{"compound": "cubic CsGeBr₃", "space_group": "Pm-3m", "method": "r2SCAN meta-GGA", "volume per atom [Å3/atom]": 34.0}
{"compound": "RbK₂Bi", "space_group": "Fm-3m", "method": "r2SCAN+rVV10", "volume per atom [Å3/atom]": 39.7}
{"compound": "Zn3BeTe4", "space_group": "P-43m", "method": "r2SCAN meta-GGA", "volume per atom [Å3/atom]": 27.0}
{"compound": "rhombohedral CsGeCl3", "space_group": "R3m", "method": "r2SCAN meta-GGA", "volume per atom [Å3/atom]": 32.5}
{"compound": "perovskite KNiF₃", "space_group": "Pm-3m", "method": "r2SCAN meta-GGA", "volume per atom [Å3/atom]": 12.9}
{"compound": "RbPdF₃", "space_group": "Pm-3m", "method": "r2SCAN meta-GGA", "volume per atom [Å3/atom]": 15.9}
{"compound": "EuH₂", "space_group": "Pnma", "method": "r2SCAN meta-GGA", "volume per atom [Å3/atom]": 13.4, "experimental value": "volume = 14.20 Å³/atom (diffraction)"}